DFT results

Experimentally, unstrained K2NaGaAs2 (Ibam) has a volume of 27.31 Å³/atom (diffraction). K2NaGaAs2 (Ibam) ((001) biaxial strain, ε = -2%) was studied in PET-OMat-S (machine-learned potential), where its volume equals 27.6 Å³/atom.
MgCdAl4O8 (F-43m) was studied in DFT (PBEsol), where its volume equals 10.1 Å³/atom.